## Br2 Cl4 Rb2 Ti1 (#139)
AM05 results
computed band gap: 1.7 eV

## C2 Ge5 Sn1 (#35), at a pressure of 2 GPa
HSE12s results
computed band gap: 0.0 eV

## Ag1 Cu1 Pt1 Sb1 (#216)
HSE06 results
computed band gap: 0.0 eV

## As1 Ga2 In1 N2 (#44)
MS-PBEl results
computed band gap: 0.0 eV

## rhombohedral perovskite LaAlO3, +0.8% uniaxial deformation along [0001]
HSE06 results
computed band gap: 5.3 eV
experiment: unstrained LaAlO3 (perovskite, R-3c): band gap = 5.6 eV

## La4Ti3O12 (R-3), -1.2% biaxial strain in the (11-20) plane
HSE06 results
computed band gap: 4.5 eV
experiment: unstrained La4Ti3O12 (R-3): band gap = 3.9 eV (powder, diffuse reflectance)

## scheelite-type BaWO4 (#88), +2.4% shear, axes [110] and [001]
HLE17 results
computed band gap: 4.9 eV

## As1 Mg1 Tl1 (#129), lattice fixed to that of MgTlSb
LDA results
remark: doubtful: the gap is so narrow that the bands may be crossed or inverted
computed band gap: 0.1 eV

## B1 Pt2 (#58)
r2SCAN+SOC results
computed band gap: 0.0 eV

## Nb3 Se2 Ta1 (#99)
HSE12s+SOC results
computed band gap: 0.0 eV

## Br1 F1 Tl2 (#166)
r2SCAN results
computed band gap: 1.9 eV

## N3 W1 Y1 (#161)
DD-PBE0+SOC results
computed band gap: 2.0 eV

## Ba1 O4 S1 (#63)
HSE06 results
computed band gap: 7.5 eV

## LaTiSi (P4/nmm)
r2SCAN results
computed band gap: 0.0 eV

## In2 Se4 Zn1 (#111), biaxial ε_∥ = -1%, (001) plane
GW (G₀W₀@r2SCAN) results
computed band gap: 2.1 eV
experiment: unstrained In2 Se4 Zn1 (thiogallate, I-4): band gap = 1.74 eV (300 K, indirect, optical)

## Au1 Sr1 Zn3 (#42)
HSE12+SOC results
computed band gap: 0.0 eV

## Ag1 Al2 Au1 (#99)
HSE06 results
computed band gap: 0.0 eV

## Ba2NF (R-3m), +0.8% biaxial strain in the (0001) plane
HSEsol+SOC results
computed band gap: 1.8 eV

## Br4 I2 K2 Li1 Sc1 (#87)
HSE06 results
computed band gap: 4.1 eV

## CeCoGe3 (I4mm), +0.5% uniaxial strain along [100]
r2SCAN-L results
computed band gap: 0.0 eV
experiment: unstrained CeCoGe3 (I4mm): band gap = 0 eV (a metal, no gap)

## Ba1 F6 Sn1 (#166), -2% uniaxial deformation along [11-20]
HSE06 results
computed band gap: 7.6 eV

## Al1 Ga1 In3 Sb5 (#160)
r2SCAN+SOC results
computed band gap: 0.0 eV

## Al2 Ga3 Sc1 (#164), lattice fixed to that of YGa3Al2
HSE06 results
computed band gap: 0.0 eV

## ZrNbRuC (P63mc)
HSE06 results
computed band gap: 0.0 eV